Task: estimate the r2SCAN result for RuNi6Cu (space group #123).
Answer: density of states N(E) averaged over approximately EF ± 0.2 eV 0.855 states/eV per atom, spin polarization near the Fermi level -51.05 %, Hill shear modulus 91.75 GPa, Hill-averaged Young's modulus 240.4 GPa, elastic stiffness coefficient c11 284.6 GPa and elastic stiffness coefficient c12 159.5 GPa

Task: estimate the mBEEF result for Mo2S3 (space group P21/m) (+1.5% uniaxial strain along [010]).
Answer: density of states N(E) averaged over approximately EF ± 0.2 eV 0.406 states/eV per atom

Q: What does PBEsol give for FeCo2Sn (space group #123) (+1.6% (001) biaxial strain, out-of-plane dimension fixed)?
A: The density of states N(E) averaged over approximately EF ± 0.2 eV is 0.859 states/eV per atom, the ⟨vF⟩ is 2.539 10⁵ m/s, the spin polarization near the Fermi level is -52.06 %, the maximum local spin moment is 2.849 μB and the average in-plane stress (tensile positive) is 5.095 GPa.

Task: estimate the PBEsol result for ordered Ga1.5Al0.5NAs (space group #6) ((001)-plane biaxial strain: +2%).
Answer: density of states N(E) averaged over approximately EF ± 0.2 eV 0.037 states/eV per atom, strain energy 7.174 meV/atom and average in-plane stress (tensile positive) 3.584 GPa

Q: What does SOGGA give for Sr2Pd4As3Pb (space group P-4m2)?
A: The density of states N(E) averaged over approximately EF ± 0.2 eV is 0.557 states/eV per atom.

Task: estimate the PBEsol result for TiPt2Al5 (space group I4/mmm) (-2.4% uniaxial strain along [100]).
Answer: density of states N(E) averaged over approximately EF ± 0.2 eV 0.305 states/eV per atom, strain energy 4.933 meV/atom and applied uniaxial stress (σ > 0 for tension) -4.420 GPa

Task: estimate the GAM result for GeC (space group #187).
Answer: density of states N(E) averaged over approximately EF ± 0.2 eV 0.347 states/eV per atom, ⟨vF⟩ 10.14 10⁵ m/s and total energy with respect to the R3m structure 1292 meV/atom

Q: What does MS-PBEl give for NiAs-type PtSn (space group #194) (sheared by +3.6% between the [11-20] and [1-100] axes)?
A: The density of states N(E) averaged over approximately EF ± 0.2 eV is 0.351 states/eV per atom, the ⟨vF⟩ is 10.08 10⁵ m/s, the strain energy is 1.416 meV/atom and the stress in shear is 1.018 GPa.

Task: estimate the LDA result for ordered Ta0.5Nb0.5W3 (space group #123) (+3% (001) biaxial strain, out-of-plane dimension fixed) (remark: doubtful: the k-mesh, or the interpolation on it, may be too coarse).
Answer: density of states N(E) averaged over approximately EF ± 0.2 eV 0.396 states/eV per atom

Q: What does optB86b-vdW give for Y2ZrO3 (space group P-3m1)?
A: The density of states N(E) averaged over approximately EF ± 0.2 eV is 0.408 states/eV per atom.

Task: estimate the HSE06 result for La4Sn2O (space group #139) (remark: doubtful: the average over energy may be far from the value at the Fermi level itself, and can even change the other way).
Answer: density of states N(E) averaged over approximately EF ± 0.2 eV 0.821 states/eV per atom

Q: What does r2SCAN+rVV10 give for YCo2Al2 (space group #139)?
A: The density of states N(E) averaged over approximately EF ± 0.2 eV is 0.803 states/eV per atom.

Q: What does PBEsol give for AgAuNiIn (space group P3m1)?
A: The density of states N(E) averaged over approximately EF ± 0.2 eV is 0.547 states/eV per atom, the ⟨vF⟩ is 5.440 10⁵ m/s, the Hill shear modulus is 28.90 GPa, the Hill-averaged Young's modulus is 80.49 GPa, the elastic stiffness coefficient c11 is 141.4 GPa and the elastic stiffness coefficient c12 is 106.3 GPa.

Q: What does TM give for SrPd2CdAl (space group #119) (using the SrPd2GaAl cell parameters)?
A: The density of states N(E) averaged over approximately EF ± 0.2 eV is 0.439 states/eV per atom.

Q: What does PBEsol give for Mn4NiAl5 (space group #123) ((100)-plane biaxial strain: -1%)?
A: The density of states N(E) averaged over approximately EF ± 0.2 eV is 0.511 states/eV per atom, the spin polarization near the Fermi level is -32.27 %, the maximum local spin moment is 2.194 μB, the strain energy is 2.117 meV/atom and the average in-plane stress (tensile positive) is -2.863 GPa.

Q: What does PBEsol give for ordered In0.8Al0.2P0.2Sb0.8 (space group #44)?
A: The density of states N(E) averaged over approximately EF ± 0.2 eV is 0.016 states/eV per atom.

Q: What does WC give for Fe3Au5CoNi (space group #6)?
A: The density of states N(E) averaged over approximately EF ± 0.2 eV is 0.906 states/eV per atom, the spin polarization near the Fermi level is -72.02 % and the maximum local spin moment is 2.925 μB.

Q: What does HSE06 give for BeHgSi2N4 (space group #21)?
A: The density of states N(E) averaged over approximately EF ± 0.2 eV is 0.094 states/eV per atom.

Q: What does r2SCAN give for NaLi2CrO4 (space group #121) (under an applied pressure of 10 GPa)?
A: The density of states N(E) averaged over approximately EF ± 0.2 eV is 0.340 states/eV per atom, the spin polarization near the Fermi level is 100 % and the maximum local spin moment is 1.005 μB.

Q: What does PBEsol give for Ru2NiSn (space group #123)?
A: The density of states N(E) averaged over approximately EF ± 0.2 eV is 0.727 states/eV per atom, the ⟨vF⟩ is 3.413 10⁵ m/s, the Hill shear modulus is 106.5 GPa, the Hill-averaged Young's modulus is 277.5 GPa, the elastic stiffness coefficient c11 is 417.7 GPa and the elastic stiffness coefficient c12 is 80.05 GPa.

Q: What does r2SCAN give for FeRhPt4 (space group #38) (using the FeRhNi4 cell parameters)?
A: The density of states N(E) averaged over approximately EF ± 0.2 eV is 0.887 states/eV per atom, the spin polarization near the Fermi level is 25.09 % and the maximum local spin moment is 3.015 μB.

Q: What does PBEsol give for Ta4VMo (space group #38)?
A: The density of states N(E) averaged over approximately EF ± 0.2 eV is 1.230 states/eV per atom.

Q: What does PBEsol give for CeCu3B (space group Pm-3m) (on the lattice of CeRh3B) (remark: doubtful)?
A: The density of states N(E) averaged over approximately EF ± 0.2 eV is 2.071 states/eV per atom and the maximum local spin moment is 0.870 μB.

Task: estimate the rSCAN result for NaPtTl2F6 (space group #139).
Answer: density of states N(E) averaged over approximately EF ± 0.2 eV 0.510 states/eV per atom

Q: What does PBEsol give for Hf2CrMn (space group Fm-3m) (-2% uniaxial strain along [111])?
A: The density of states N(E) averaged over approximately EF ± 0.2 eV is 1.125 states/eV per atom, the ⟨vF⟩ is 3.398 10⁵ m/s, the spin polarization near the Fermi level is -67.89 %, the maximum local spin moment is 1.688 μB, the strain energy is 3.315 meV/atom and the applied uniaxial stress (σ > 0 for tension) is -3.222 GPa.

Q: What does LAK give for CoReO4 (space group #65)?
A: The density of states N(E) averaged over approximately EF ± 0.2 eV is 0.381 states/eV per atom.

Q: What does WC give for ordered IrGa0.2Al0.8 (space group #123)?
A: The density of states N(E) averaged over approximately EF ± 0.2 eV is 0.358 states/eV per atom.

Q: What does HSE06 give for Y2Pt3PdAl2 (space group #156) (-1% [0001] uniaxial strain)?
A: The density of states N(E) averaged over approximately EF ± 0.2 eV is 0.450 states/eV per atom.

Task: estimate the optB88-vdW result for As2Te5 (space group #12).
Answer: density of states N(E) averaged over approximately EF ± 0.2 eV 0.133 states/eV per atom

Task: estimate the PBEsol result for Cr5Si (space group #164) (using the Fe5Si cell parameters).
Answer: density of states N(E) averaged over approximately EF ± 0.2 eV 0.731 states/eV per atom

Task: estimate the HSE06 result for CaCo2As2 (space group I4/mmm) (on the lattice of YCo2As2).
Answer: density of states N(E) averaged over approximately EF ± 0.2 eV 0.284 states/eV per atom, spin polarization near the Fermi level 7.11 % and maximum local spin moment 1.011 μB
Measurements on unstrained CaCo2As2 (I4/mmm) find an ordered moment of 0.37 μB (for Co, 10 K, saturation magnetisation).

Task: estimate the PBEsol result for Mn3Pd3Pt2Ni2 (space group #99) (remark: doubtful).
Answer: density of states N(E) averaged over approximately EF ± 0.2 eV 1.121 states/eV per atom